{"formula": "SrCdCu4O6", "sg": "Pmm2", "case": "biaxial ε∥ = +3.6%, (001) plane", "xc": "WC", "calculated band gap Eg [eV]": 0.0}
{"formula": "scheelite-type ScVO4", "sg": "I41/a", "xc": "HSEsol", "calculated minimum direct energy gap [eV]": 4.107, "lab value": "ScVO4 (I41/amd): optical gap 3.49 eV (77 K, lowest band of the luminescence excitation spectrum)"}
{"formula": "GeSi4C", "sg": "Imm2", "xc": "HSE06", "lowest zone-centre optic mode frequency (negative when imaginary) [cm^-1]": 119.6}
{"formula": "CdGePBi", "sg": "I212121", "xc": "LDA", "lowest zone-centre optic mode frequency (negative when imaginary) [cm^-1]": 28.08}